Calculated properties

When trigonal Al1 Co1 Cu1 (P3m1) is calculated with DFT-r2SCAN, the mean density of states in a window of roughly ±0.2 eV centred on E_F is 0.465 states/eV per atom, the spin polarization around the Fermi energy is -29.83 %, the Hill-averaged shear modulus G_H is 75.64 GPa, the E_VRH is 193.1 GPa, the C11 is 252.9 GPa and the C12 is 92.17 GPa.

We ran TPSS on orthorhombic ordered Hf0.5Ti0.5VN2 (Pmm2) and found that its mean density of states in a window of roughly ±0.2 eV centred on E_F is 0.607 states/eV per atom.

When monoclinic Ca3 Ga4 Sn2 (C2/m) is calculated with DFT-PBEsol, the ΔE_f is -0.51 eV atom⁻¹.

We ran DFT-HSE06 on cubic Rh7 Tl1 (Fm-3m) (remark: without LO-TO splitting) and found that its highest-frequency Γ mode without LO–TO splitting is 247 cm⁻¹.

We ran DFT-PBEsol on cubic Ba1 K1 P1 (F-43m) (+2.4% biaxial strain in the (110) plane) and found that its CBM effective mass is 0.25 mₑ.

We ran r2SCAN+D3(BJ) on orthorhombic F (Cmce) and found that its volume per atom is 13.9 Å^3/atom.

We ran PBE0 on monoclinic O4 Sn1 Sr2 (P21/c) (-0.8% uniaxial strain along [010]) and found that its calculated band-gap energy is 4.82 eV. Measurements on unstrained O4 Sn1 Sr2 (Cmce) find an optical gap of 4.6 eV (roughly, at an unstated temperature, by optical absorption).

When C4H8Cl2N8Zn (P21/c) (at 6 GPa) is calculated with r2SCAN-L, the calculated minimum vertical band gap is 4.405 eV.

When IrO2 (Pa-3) (at 10 GPa) is calculated with DFT-r2SCAN, the volume per atom is 9.5 Å^3/atom. Experimentally, IrO2 (P42/mnm) at ambient pressure has a volume of 10.68 Å³/atom (diffraction).

We ran DFT-PBEsol on cubic Al12 Y1 (Fm-3m) and found that its mean density of states in a window of roughly ±0.4 eV centred on E_F is 0.227 states/eV per atom, its C11 is 53.49 GPa, its C12 is 53.45 GPa and its C44 is 33.90 GPa.

When orthorhombic Mg3 Mn1 O4 (Pmmm) is calculated with DFT-PBEsol, the Hill-averaged shear modulus G_H is 99.85 GPa, the E_VRH is 247.7 GPa, the largest local magnetic moment (spin contribution) is 4.142 Bohr magnetons, the isotropic Poisson ratio (VRH) is 0.240, the longitudinal wave velocity of the polycrystalline aggregate is 8.424 km/s and the polycrystalline transverse sound velocity is 4.927 km/s.

When rhombohedral Au4 Bi2 Ca1 (R-3m) is calculated with r2SCAN+rVV10 (remark: doubtful: it includes the strain energy of another functional's geometry), the ΔE_f is -0.20 eV atom⁻¹.

We ran DFT-PBEsol on orthorhombic ordered Ru2Si0.5Ge0.5 (Pmc21) and found that its mean density of states in a window of roughly ±0.4 eV centred on E_F is 0.836 states/eV per atom, its Hill-averaged shear modulus G_H is 107.0 GPa, its E_VRH is 284.0 GPa, its isotropic Poisson ratio (VRH) is 0.327, its longitudinal wave velocity of the polycrystalline aggregate is 6.271 km/s and its polycrystalline transverse sound velocity is 3.182 km/s.

We ran GFN1-xTB (tight binding) on Si2C3 (C2/m) (+2% uniaxial strain along [100], other dimensions held) and found that its energy difference ΔE with respect to the unstrained lattice is 4.482 meV per atom and its uniaxial stress (tension positive) is 5.576 GPa.

When rhombohedral Cl2 F1 La1 (R3m) (at 8 GPa) is calculated with rev-vdW-DF2 (remark: doubtful: two programs disagree under rev-vdW-DF2), the CBM effective mass is 0.91 mₑ.

We ran DFT-PBEsol on orthorhombic C1 Hf1 N2 Ta3 (Imm2) and found that its volume per atom is 12.1 Å^3/atom.

When rhombohedral ordered Ba3Mo0.5W0.5O6 (R-3) is calculated with DFT-r2SCAN, the CBM effective mass is 1.62 mₑ.

When Hf2Te (C2/m) (+1% biaxial strain in the (001) plane) is calculated with PET-OMat-S (machine-learned potential), the energy difference ΔE with respect to the unstrained lattice is 2.362 meV per atom and the average in-plane normal stress (+ tensile, − compressive) is 1.534 GPa.

When HfMoSn2Se8 (C2/m) (-2.25% biaxial strain in the (010) plane) is calculated with r2SCAN+rVV10, the lattice constant a is 11.82 Å, the cell length b is 7.512 Å, the cell length c is 8.776 Å, the crystal density is 6.527 g cm⁻³, the ⟨d_NN⟩ is 2.620 Å and the shortest Mo nearest-neighbour distance is 2.591 Å.

We ran r2SCAN+D3(BJ) on triclinic C4 N5 S3 (P-1) (at 4.5 GPa) and found that its largest S–ligand distance in the first coordination shell is 1.716 Å and its volume strain ε_V is -14.46 %.

When tetragonal Ag2 Cu1 Fe1 O8 P2 (P-4) is calculated with revPBE0 (remark: doubtful: it relaxed to a cell whose proportions differ from the given one's by over 8%), the net spin moment is 0.36 μB/atom.

We ran DFT-r2SCAN on TiAl2 (I41/amd) (+3% biaxial strain in the (001) plane, other dimensions held) and found that its mean density of states in a window of roughly ±0.4 eV centred on E_F is 0.439 states/eV per atom, its energy difference ΔE with respect to the unstrained lattice is 23.07 meV per atom and its average in-plane normal stress (+ tensile, − compressive) is 7.488 GPa.

When trigonal Al5 Ga1 N5 Sb1 (P3m1) (+0.75% biaxial strain in the (0001) plane) is calculated with DFT-HSE06, the mean density of states in a window of roughly ±0.4 eV centred on E_F is 0.072 states/eV per atom.

When tetragonal Br6 K2 Si1 (I4/m) is calculated with DFT-HSE06 (remark: doubtful), the hole effective mass m_h* harmonically averaged over directions is 1.376 mₑ.

We ran r2SCAN+D3(BJ) on monoclinic S4 Se4 Sn3 Zr1 (P2/m) and found that its crystal density is 5.013 g cm⁻³, its ⟨d_NN⟩ is 2.616 Å, its lattice constant a is 6.103 Å, its cell length b is 3.737 Å, its cell length c is 12.95 Å and its angle β between the conventional lattice vectors a and c is 91.28 deg.

When MnVSe3 (P21/m) is calculated with r2SCAN+rVV10, the shortest Mn nearest-neighbour distance is 2.462 Å and the largest Mn–ligand distance in the first coordination shell is 2.588 Å.

We ran BLYP on Ba2ScFeO6 (P4/mmm) (spins 120° spiral) and found that its net spin moment is 0.00 μB/atom.

We ran DFT-PBEsol on tetragonal Mo1 Nb2 Ni1 Ti2 (P4mm) and found that its mean density of states in a window of roughly ±0.2 eV centred on E_F is 1.071 states/eV per atom.

We ran PET-OMAD-S (machine-learned potential) on LuPd3Au (P1) (P1 order with 44% unlike pairs) and found that its polycrystalline transverse sound velocity is 1.833 km/s and its Debye temperature from elastic constants is 240.5 K.

We ran MACE-MPA-0 (machine-learned potential) on hexagonal Co4 Cu3 Pd1 (P-6m2) and found that its Hill-averaged shear modulus G_H is 64.78 GPa, its E_VRH is 171.8 GPa, its C11 is 283.4 GPa, its C12 is 158.4 GPa, its C13 is 85.95 GPa and its C33 is 266.1 GPa.

When Ag3InAl2Se6 (I212121) is calculated with DFT-PBEsol, the ΔE_f is -0.50 eV atom⁻¹.

We ran DFT (LDA) on monoclinic C5 Hf1 Ta2 Ti1 V1 (Pm) and found that its calculated band-gap energy is 0.00 eV.